Within PBEsol, Fe₄PtPdNi₂ (space group Cmmm) is found to have a lattice constant a of 5.196 Å, a lattice constant b of 10.30 Å, a lattice constant c of 3.611 Å, a density of 11.04 g/cm³, a mean distance to the nearest neighbour of 2.478 Å and a shortest distance from Pt to its first shell of neighbours of 2.576 Å.
Mg3HfTi2Ag6 (space group Cmmm) (-2% uniaxial strain along [100]) was studied in r2SCAN, where its lattice constant a equals 4.261 Å, its lattice constant b equals 12.97 Å, its lattice constant c equals 7.778 Å, its density equals 7.679 g/cm³, its mean distance to the nearest neighbour equals 2.867 Å and its shortest distance from Mg to its first shell of neighbours equals 2.857 Å.
CsRb2Co3F9 (space group C2) was studied in PBE+U, where its lattice constant a equals 10.65 Å, its lattice constant b equals 6.156 Å, its lattice constant c equals 8.393 Å and its β of the conventional cell equals 115.2 °.
Within r2SCAN, Pb₄GeS₅ (space group I4) (biaxially strained by -2.4% in the (001) plane) is found to have a lattice constant a of 9.069 Å, a lattice constant c of 6.008 Å, a density of 7.135 g/cm³, a mean distance to the nearest neighbour of 2.726 Å, a shortest distance from Pb to its first shell of neighbours of 2.870 Å and a longest distance from Pb to its first shell of neighbours of 3.109 Å.
Pb2Zn3S5 (space group R3m) (at 6 GPa) was studied in HSE06, where its lattice constant a equals 3.790 Å, its lattice constant c equals 54.69 Å, its density equals 5.644 g/cm³, its mean distance to the nearest neighbour equals 2.378 Å, its shortest distance from Zn to its first shell of neighbours equals 2.274 Å and its longest distance from Zn to its first shell of neighbours equals 2.377 Å.
Within PBEsol, BaSrTi₂O₆ (BST50) (space group P4mm) is found to have a lattice constant a of 3.929 Å, a lattice constant c of 7.925 Å, a density of 5.657 g/cm³, a mean distance to the nearest neighbour of 2.083 Å and a shortest distance from Ti to its first shell of neighbours of 1.848 Å.
Within PBEsol, LiTaO₂ (space group R3m) is found to have a lattice constant a of 2.879 Å, a lattice constant c of 15.94 Å, a density of 9.573 g/cm³ and a mean distance to the nearest neighbour of 2.102 Å.
In experiments on Na3SbSe4 (I-43m) at ambient pressure, a = 7.48 Å (powder XRD). Within PBEsol, cubic Na3SbSe4 (space group I-43m) (at 3 GPa) is found to have a lattice constant a of 7.149 Å, a density of 4.604 g/cm³, a mean distance to the nearest neighbour of 2.666 Å, a shortest distance from Na to its first shell of neighbours of 2.950 Å, a longest distance from Na to its first shell of neighbours of 2.950 Å and a change in volume of -9.749 %.
Within r2SCAN, Ti₂VNi₃ (space group R3̄m) (-1% axial strain in the [11̄00] direction) is found to have a lattice constant a of 4.789 Å, a lattice constant c of 11.56 Å, a density of 6.963 g/cm³, a mean distance to the nearest neighbour of 2.492 Å, a shortest distance from Ni to its first shell of neighbours of 2.371 Å and a longest distance from Ni to its first shell of neighbours of 2.416 Å.
As measured, unstrained TiCo2Sn (AlCu2Mn type, Fm-3m) has a density of 8.49 g/cm³ (X-ray density). TiCo2Sn (space group P4/mmm) (-1% biaxial strain in the (001) plane) was studied in r2SCAN, where its lattice constant a equals 3.067 Å, its lattice constant c equals 5.987 Å, its density equals 8.390 g/cm³, its mean distance to the nearest neighbour equals 2.603 Å, its shortest distance from Ti to its first shell of neighbours equals 2.569 Å and its longest distance from Ti to its first shell of neighbours equals 2.569 Å.
In experiments on ZnSnSb2 (I-42d), a = 6.273, c = 12.546 Å (chalcopyrite, 298 K) and the density is 5.752 g/cm³ (chalcopyrite, X-ray). Within HSE06, ZnSnSb2 (space group I-42d) is found to have a lattice constant a of 6.325 Å, a lattice constant c of 12.68 Å, a density of 5.599 g/cm³, a mean distance to the nearest neighbour of 2.703 Å, a shortest distance from Sn to its first shell of neighbours of 2.825 Å and a longest distance from Sn to its first shell of neighbours of 2.825 Å.
Au₆Mn₅ (space group Immm) (8 GPa) was studied in PBEsol, where its lattice constant a equals 4.251 Å, its lattice constant b equals 6.317 Å, its lattice constant c equals 12.44 Å, its density equals 14.48 g/cm³, its mean distance to the nearest neighbour equals 2.613 Å and its shortest distance from Au to its first shell of neighbours equals 2.556 Å.